crystal & space group & system & theory & remark & result & measured \\
\hline
CdSnO3 & Pnma & - & r²SCAN & - & lattice constant a 5.615 Å; b 7.922 Å; cell length c 5.491 Å; density 7.591 g cm⁻³; mean NN distance 2.106 Å & a = 7.8 Å (perovskite, monoclinic pseudocubic cell, 8 formula units, on the paper's own axes), density = 7.615 g/cm³ (perovskite type, X-ray cell volume) \\
WCo3PtNi3 & P-4m2 & +2% uniaxial strain along [110] & r²SCAN & - & average volume per atom 12.0 Å³ per atom & - \\
Ba2FeTaO6 & Fm-3m & - & r²SCAN & - & magnetic moment per atom 0.00 μB per atom & - \\
WRu2Al & Fm-3m & - & PET-OMat-S (machine-learned potential) & without LO-TO splitting & highest Γ-point phonon frequency 293 cm^-1 & - \\
InAlAsP & Pmm2 & +2% uniaxial strain along [100] & PBE0@PBE & - & calculated Eg^dir 2.272 eV & - \\
Y2In3N5 & R-3m & - & GGA-PBEsol & - & heat of formation -0.68 eV per atom & - \\
AlW2Mo3 & Pm & -1% biaxial strain in the (100) plane & PET-MAD-S 1.6 (machine-learned potential) & - & E(ε) − E(0) 3.980 meV per atom; average of the two in-plane principal stresses (tension taken as positive) -4.040 GPa & - \\
Li4Na2HgPb & P4/mmm & -0.8% biaxial strain in the (001) plane & GGA-PBEsol & - & lattice constant a 4.931 Å; cell length c 6.730 Å; density 4.886 g cm⁻³; mean NN distance 2.976 Å; shortest Pb–neighbor distance in the first coordination shell 2.966 Å; distance from Pb to its farthest first-shell neighbor 3.487 Å & - \\
CdSeMoO6 & - & nanosheet, -1.5% biaxial strain in its plane & GGA-PBEsol & - & conduction band minimum below the vacuum level 5.10 eV & - \\
Sr2MgWO6 & P4/mbm & - & GGA-PBEsol & - & average volume per atom 12.6 Å³ per atom & - \\
klockmannite CuSe & P63/mmc & - & GGA-PBEsol & - & lattice constant a 3.961 Å; cell length c 17.18 Å; density 6.085 g cm⁻³; mean NN distance 2.348 Å; shortest Cu–neighbor distance in the first coordination shell 2.287 Å; distance from Cu to its farthest first-shell neighbor 2.435 Å & a = 3.939, c = 17.25 Å (klockmannite (covellite type)), density = 6.122 g/cm³ (klockmannite, 298 K, X-ray density) \\
orthorhombic BeSiN2 & Pna21 & at 2.5 GPa & GGA-PBE & - & average volume per atom 8.4 Å³ per atom & BeSiN2 (Pna21) at ambient pressure: volume = 8.36 Å³/atom (diffraction) \\
K2OsI5Br & I4mm & - & r²SCAN & - & magnetic moment per atom 0.22 μB per atom & - \\
ZnSnF6 & Pm & +1% biaxial strain in the (100) plane & SevenNet-0+D3(BJ) (machine-learned potential) & - & E(ε) − E(0) 0.740 meV per atom; average of the two in-plane principal stresses (tension taken as positive) 0.874 GPa & - \\
Cs2Ge2Cl3I3 & P-4m2 & - & GGA-PBEsol & - & heat of formation -1.18 eV per atom & - \\
Na2SeO4 & Fddd & +0.8% uniaxial strain along [001] & LDA & - & calculated Eg^dir 3.190 eV & - \\
Mg2Co3Pd3C2 & P-4m2 & - & SCAN & doubtful: a missing or small moment may come from starting with too little spin, or none & density of states N(E) averaged over approximately EF ± 0.2 eV 0.542 states/eV per atom & - \\
γ-InSe & R3m & at 4.5 GPa & PBEsol+D3 & - & average volume per atom 25.2 Å³ per atom & - \\
α-GeTe & R3m & -0.8% biaxial strain in the (10-10) plane & GGA-PBEsol & - & calculated Eg^dir 0.419 eV & - \\
H2SeO4 & P212121 & +1% uniaxial strain along [010], other dimensions held & r2SCAN+rVV10 & - & calculated Eg^dir 4.257 eV & - \\
Hf3TiO8 & I-42m & - & LAK & - & hole effective mass mh* harmonically averaged over directions 1.710 m_e & - \\
Mn3Fe3Sn2 & P-6m2 & +3% biaxial strain in the (0001) plane & MACE-MPA-0 (machine-learned potential) & - & average volume per atom 15.0 Å³ per atom & - \\
Nb3Co3Ge2Si & P-6 & - & RPBE & doubtful: it includes the strain energy of another functional's geometry & heat of formation -0.41 eV per atom & - \\
Pt3Ni3As2 & P-4m2 & - & PET-OMat-S (machine-learned potential) & without LO-TO splitting & highest Γ-point phonon frequency 221 cm^-1 & - \\
AlB3N2As2 & Pmm2 & - & rVV10 & doubtful: the gap is so narrow that the bands may be inverted & hole effective mass mh* harmonically averaged over directions 0.346 m_e & - \\
MoSnS2Te2 & - & sheet, on the lattice of MoReS2Te2 & r2SCAN+rVV10 & - & density of states N(E) averaged over approximately EF ± 0.2 eV 0.400 states/eV per atom & - \\
SrLaNiO4 & Cmcm & - & GGA-PBEsol & - & density of states N(E) averaged over approximately EF ± 0.4 eV 0.206 states/eV per atom & - \\
RbBr2Cl & P4/mmm & - & GGA-PBEsol & - & heat of formation -1.10 eV per atom & - \\
ZrRu6Ge3Si3 & P-6m2 & - & PW91 & - & density of states N(E) averaged over approximately EF ± 0.4 eV 0.892 states/eV per atom & - \\
Sn2Si3Ge5 & Cm & +2.4% biaxial strain in the (100) plane & GGA-PBEsol & - & average volume per atom 24.8 Å³ per atom & - \\
2H-AlP & - & +2% uniaxial strain along [1-100] & BLYP & - & average volume per atom 22.3 Å³ per atom & - \\
Ag3NbS2Te2 & Cmm2 & - & PET-OMat-S (machine-learned potential) & - & average volume per atom 28.0 Å³ per atom & - \\